formula	space group	case	lab value	theory	remark	computed band gap [eV]
Li2TiWO6	R3	on the lattice of Li2HfWO6	-	PBEsol0	-	5.0
AgBiNb₂O₆	No. 25	at the lattice parameters of AuBiNb₂O₆	-	PBEsol	-	0.2
Ag6SnBi	Pmm2	-	-	r²SCAN	-	0.0
Ca₂ZrTiO₆	No. 123	-	-	PBE	-	1.7
gamma-P3N5	Imm2	-	P3N5 (amorphous): optical gap 5.1 eV (film, approximate value)	rSCAN	-	3.2
WMoTeSe3	P1	-1% uniaxial strain along [001]	-	optB88-vdW	-	0.9
cubic ZnS	-	-1% axial strain in the [110] direction	unstrained ZnS (cubic, F-43m): band gap 3.68 eV (298 K)	HSE06@PBE	-	3.1
TiSSe	No. 164	at the lattice parameters of HfSSe	-	PBE+D3(BJ)	-	0.0
ordered Ge₀.₀₆₂₅Si₀.₉₃₇₅	No. 38	+0.5% (010) biaxial strain	-	PBE0@PBE	-	1.8
willemite-II Si3N4	I-43d	at 5 GPa	Si3N4 (amorphous) at ambient pressure: band gap 5.0 eV (298 K)	HSE06@PBE	-	5.6
Hg₄S₂SeTe	No. 156	P3m1 atomic arrangement with 30% mixed pairs	-	PBE0	-	0.2
AlGa₃P₃As	No. 8	-	-	HSE06+D4	-	2.1
SrAlSiH	P3m1	-	band gap 0.63 eV (powder, optical absorption)	HSE06@PBE	-	1.2
Si5C3Ge2	I-4m2	+1.5% biaxial strain in the (001) plane	-	r²SCAN	-	0.0
alumotantite (AlTaO₄)	-	+1% (001) biaxial strain	-	LDA	-	3.1
TiW	R-3m	-	-	PBE	-	0.0
V3Pt	Pm-3n	-	band gap 0 eV (a metal, no gap)	LDA	-	0.0
Mo₂CoS₄	No. 12	+1.5% (001) biaxial strain	-	revPBE	-	0.0
TiSnTeSSe₂	-	nanosheet, biaxial in-plane strain ε = +1%	-	HSE06	doubtful: the step to a band edge, which was taken from another method's bands, may not hold here	0.3
zinc-blende MnN	-	(110) in-plane biaxial strain of +2%, no out-of-plane cell relaxation	-	PBE	-	0.0
Al₂SnO₅	No. 62	-	-	HSE06	-	4.4
InSe	-	nanosheet, biaxial in-plane strain ε = -1%	-	HSE06	-	2.4
TeBr2	P42/mnm	on the lattice of TeI2	-	HSE06	-	1.1
OsGe	No. 198	-	-	GW (G0W0@PBEsol)	-	0.6
MgZnSc₄O₈	No. 216	+1.2% axial strain in the [001] direction	-	PBE0	-	6.1
Ti₂AlN₃	No. 186	-	-	PBEsol	-	0.0
Sn₂HfS₆	No. 164	-2% (0001) biaxial strain	-	PBE+D3(BJ)	-	1.0
Pb₃GeSSe₂Te	-	nanosheet, uniaxial strain of +1.5% parallel to the shortest primitive vector, no Poisson relaxation	-	PBEsol	-	1.0
MoCoSi₄	No. 166	-	-	PBE	-	0.0
CaZn3O4	Amm2	-	-	WC	-	1.1
GaAl₂As₃	No. 119	(001) in-plane biaxial strain of +2%, no out-of-plane cell relaxation	-	GW (G0W0@PBE)	-	1.5
CaCd2P2	P-3m1	-	band gap 1.58 eV (powder, photoluminescence)	GLLB-SC	-	1.9